Simulation summary

With HSE06 with spin-orbit coupling, we obtain for NaB₁₅ [Imma] (on the r2SCAN structure) a calculated energy band gap of 0.5 eV.
With revPBE+D3, we obtain for 1T-VSe₂ an isotropic shear modulus of 46.4 GPa, an E_iso of 110 GPa, a ν_iso of 0.184, a single-crystal elastic constant C11 of 156 GPa, a single-crystal elastic constant C12 of 22.0 GPa and a single-crystal elastic constant C13 of 27.8 GPa.
With r2SCAN+D3, we obtain for rocksalt NaBr [Fm-3m] an ε_∞ of 2.75. In experiments on it, the electronic permittivity is 2.59.
With PET-OMat, Reuss's bound at 300 K, on a structure that the potential relaxed and DFT didn't, we obtain for La₂Zr₂O₇ [Fd-3m] a bulk modulus B of 147 GPa. In experiments on it, the bulk modulus is 168 GPa (powder, synchrotron XRD in a diamond anvil cell).